Computed values

We ran RPBE on CuRb$_4$PBr$_3$ (P$\bar{6}$m2, no. 187) and found that its average volume per atom is 44.6 Å³/atom.

When Mo$_2$WGeSi$_5$ (Cm, no. 8) is calculated with MACE-MPA-0 (machine-learned potential), the average volume per atom is 13.8 Å³/atom.

We ran PBE on BaSrTi$_2$O$_6$ (BST 50/50) (Fm$\bar{3}$m, no. 225) ((001)-plane biaxial strain: +4.5%) and found that its average volume per atom is 13.5 Å³/atom.

We ran GFN1-xTB (tight binding) on diamond-cubic germanium (Fd$\bar{3}$m, no. 227) and found that its average volume per atom is 24.4 Å³/atom. Experiment gives it a volume of 22.64 Å³/atom (298 K, diffraction).

We ran PBEsol on CuPt$_2$Co$_5$ (P3m1, no. 156) ((0001)-plane biaxial strain: +1%) and found that its average volume per atom is 12.1 Å³/atom.

We ran PBE on ZnSnO$_3$ (zinc tin trioxide) (Pnma, no. 62) and found that its average volume per atom is 11.5 Å³/atom.

We ran PBE+D3(BJ) on W3MoS6Se2 (Imm2) and found that its average volume per atom is 18.0 Å³/atom.

We ran r²SCAN on Al$_8$Mn$_4$Zr (I4/mmm, no. 139) (under 2 GPa) and found that its average volume per atom is 13.7 Å³/atom.

We ran PBE on Ru2GeSi (P21) and found that its average volume per atom is 14.0 Å³/atom.

We ran r²SCAN on Ni$_3$PtGeSi$_3$ (Pm, no. 6) (uniaxial strain ε = +3% along [001]) and found that its average volume per atom is 13.2 Å³/atom.

When Cd$_2$SSe (R$\bar{3}$m, no. 166) is calculated with r²SCAN, the average volume per atom is 21.7 Å³/atom.

We ran PBE on pyrite-type magnesium difluoride and found that its average volume per atom is 10.4 Å³/atom. Experimentally, MgF2 (P42/mnm) has a volume of 10.73 Å³/atom (diffraction).

When AlGaInAs$_3$ (Pmm2, no. 25) (uniaxial strain ε = -0.75% along [001]) is calculated with PET-MAD-S 1.6+D3(BJ) (machine-learned potential), the average volume per atom is 24.2 Å³/atom.

We ran r²SCAN on V$_2$TiHfSi$_4$ (Pm, no. 6) and found that its average volume per atom is 14.5 Å³/atom.

When Ca$_4$P$_2$O (I4/mmm, no. 139) is calculated with r²SCAN, the average volume per atom is 21.8 Å³/atom.

When Co$_7$Zr$_4$Ge$_6$ (Im$\bar{3}$m, no. 229) ((001)-plane biaxial strain: +1.6%) is calculated with PET-OMat-S (machine-learned potential), the average volume per atom is 14.7 Å³/atom.

When monoclinic AlGaIn4P6 (Cm) is calculated with LDA, the average volume per atom is 23.3 Å³/atom.

We ran PET-OMat-S (machine-learned potential) on Ir3Ni3GeSi2 (P-6) and found that its average volume per atom is 12.8 Å³/atom.

We ran PBE on hcp elemental tin (under 3 GPa) and found that its average volume per atom is 26.2 Å³/atom. As measured, Sn (I41/amd) at ambient pressure has a volume of 27.05 Å³/atom (diffraction).

When Pt3PdGeSi3 (Pm) (-1% biaxial strain in the (100) plane) is calculated with PBE, the average volume per atom is 15.6 Å³/atom.

We ran RPBE on AlGaNi$_2$ (P4/mmm, no. 123) and found that its average volume per atom is 12.6 Å³/atom.

When Al$_4$PAs$_2$Sb (Cm, no. 8) is calculated with GFN1-xTB (tight binding), the average volume per atom is 22.3 Å³/atom.

We ran PBE on Cs$_2$TeSe$_2$ (Cmc2$_1$, no. 36) and found that its average volume per atom is 41.2 Å³/atom.

We ran PBEsol on MgCdZn2O4 (Pm) and found that its average volume per atom is 12.9 Å³/atom.